Calculated properties

* Ag2HfS3 in Cmce: r²SCAN V/N 20.3 A^3/atom; vs experimental value: volume 20.21 Å³/atom (diffraction)
* Ti5Mn4In in P4/mmm: r²SCAN V/N 14.7 A^3/atom
* ordered Hf2In0.5Ga0.5N in P-6m2: r²SCAN V/N 16.1 A^3/atom
* KGd(BH4)4 in P21/c: r²SCAN V/N 10.0 A^3/atom
* NbFeIr in Imma: r²SCAN V/N 14.8 A^3/atom
* La4SnTe3 in I4/mmm: r2SCAN+rVV10 V/N 34.2 A^3/atom
* Bi4In9Ga3S24 in Pm: r2SCAN+rVV10 V/N 23.5 A^3/atom
* Ir2In2B in Immm: r²SCAN V/N 15.9 A^3/atom
* Mg3Ag4In2Ga2 in P-3m1: r²SCAN V/N 20.1 A^3/atom
* KLu2CuS4 in Cmcm: r²SCAN V/N 21.6 A^3/atom
* KAg2PSe3S in Cm: r2SCAN+rVV10 V/N 24.6 A^3/atom
* ordered RbI0.25Br0.75 in Cmmm: r2SCAN+rVV10 V/N 42.3 A^3/atom